| crystal | space group | system | theory | atomic volume [Å³ per atom] | experiment |
|---|---|---|---|---|---|
| Ag2CrSe2F | Pmmn | no spin | PBEsol | 16.7 | - |
| CrRh2Pb | I4/mmm | - | r2SCAN | 15.9 | - |
| orthorhombic Cu2ZnSiSe4 | - | pressure: 0.5 GPa | MACE-MPA-0 (machine-learned potential) | 21.7 | - |
| Sr2CoN2O8 | C2/m | - | r2SCAN | 13.1 | - |
| α-alane (AlH3) | - | - | MACE-MPA-0 (machine-learned potential) | 8.9 | AlH3 (Pnnm): volume = 9.52 Å³/atom (293 K, diffraction) |
| ordered WSSe0.5Te0.5 | P3m1 | -1% isotropic strain within the (0001) plane | MACE-MPA-0+D3(BJ) (machine-learned potential) | 19.9 | - |
| SrMnAs | P4/nmm | pressure: 4.5 GPa | PBEsol | 20.1 | - |
| CsMg2Hg2As3 | Pmmm | - | PBEsol | 26.5 | - |